Calculated properties

SevenNet-0 (machine-learned potential) run on monoclinic CoPdSi [#6] finished: bulk modulus = 188 GPa
PET-OMAD-S (machine-learned potential) run on monoclinic Li6F5Br [#10], under an applied pressure of 4 GPa finished: volume = 9.9 Å³/atom
DFT (PBEsol) run on monoclinic AlB6N4As3 [#8], with the lattice vectors of AlB6N4P3 finished: mean distance to the nearest neighbour = 1.711 Å, mean distance from the As site to its first shell of neighbours = 2.039 Å
MACE-MPA-0 (machine-learned potential) run on tetragonal Pt5CoFe6 [#123] finished: lowest optical phonon at the zone centre (negative if imaginary) = 67.56 cm⁻¹
DFT (PBEsol) run on monoclinic ordered Sn0.375Ge0.625 [#6], under an applied pressure of 0.5 GPa finished: volume = 26.9 Å³/atom
DFT (PBE) run on BiAsO4 [I41/a], -1% biaxial strain in the (001) plane finished: strain normal to the (001) plane = 1.108 %
PET-OMAD-S (machine-learned potential) run on cubic perovskite KMgF3 [Pm-3m] finished: volume = 12.7 Å³/atom [experiment: volume = 12.67 Å³/atom (diffraction)]
DFT (PBEsol) run on triclinic ScGaO3 [#1], with the lattice vectors of GaAlO3 finished: calculated band gap = 2.79 eV
DFT (PBE) run on trigonal ScGe2SbTe5 [#156], (0001) plane strained biaxially by +0.5% finished: hole mass (harmonic mean over directions) = 0.125 m_e
DFT (PBEsol) run on ordered SnS0.5Se0.5, atomically thin sheet finished: calculated smallest direct gap = 1.027 eV
DFT (PBEsol) run on MnFe6Pt2Pd [P4mm], -0.5% uniaxial strain along [001] finished: volume = 12.3 Å³/atom
DFT (PBEsol) run on Ca2ScNbO6 [P4/mmm], at 1.5 GPa finished: calculated smallest direct gap = 1.388 eV
DFT (PBE) run on Cs4MnAs2Cl12 [R-3m] finished: magnetic moment = 0.26 μB/atom
rev-vdW-DF2 run on trigonal GaGe2InTe5 [#156] finished: volume = 28.2 Å³/atom
r2SCAN meta-GGA run on Sn2SiGe3 [Cm] (remark: doubtful: the gap is so narrow that the bands may be crossed or inverted) finished: calculated band gap = 0.04 eV
DFT (PBEsol) run on rhombohedral V2Ta5C6Si [#160], +3% equibiaxial strain in (0001), other strain components zero finished: density of states within about 0.4 eV of the Fermi level = 0.476 states/eV per atom, energy relative to the unstrained cell = 38.99 meV/atom, mean in-plane stress, positive in tension = 17.53 GPa
HSE06 hybrid DFT run on rhombohedral TiFe2CaO6 [#146] finished: calculated smallest direct gap = 3.406 eV, largest spin moment on one atom = 4.124 μB
DFT (PBEsol) run on cubic ordered Ba0.5Ca0.5SnO3 [#225] finished: volume = 13.6 Å³/atom
DFT (PBEsol) run on VHfS4, atomically thin sheet finished: density of states within about 0.2 eV of the Fermi level = 0.470 states/eV per atom, spin polarisation near the Fermi level = 80.80 %, largest spin moment on one atom = 0.964 μB
PBE+D3(BJ) run on rutile SnO2 [P42/mnm] finished: volume = 12.3 Å³/atom [experiment: volume = 11.92 Å³/atom (diffraction)]
DFT (PBEsol) run on tetragonal Ga2Ag2Ce [#139], with the lattice vectors of CeIr2Ga2 finished: mean distance to the nearest neighbour = 2.553 Å, mean distance from the Ag site to its 4 nearest neighbours = 2.504 Å
DFT (PBE) run on In2AlNAs2 [I-4m2] (remark: doubtful) finished: elastic constant C44 = 42.29 GPa, Poisson's ratio (Hill average) = 0.299, Vickers hardness (empirical estimate) = 4.976 GPa, longitudinal speed of sound in a polycrystal = 4.713 km/s, transverse speed of sound in a polycrystal = 2.526 km/s, elastic Debye temperature = 297.4 K
DFT (PBEsol) run on monoclinic Nb3Si3C5 [#8] finished: volume = 10.5 Å³/atom
r2SCAN meta-GGA run on rock-salt AgCl [#225], (110) plane strained biaxially by -1.5% finished: calculated band gap = 1.32 eV [experiment: unstrained AgCl (Fm-3m): band gap = 3.2 eV (indirect)]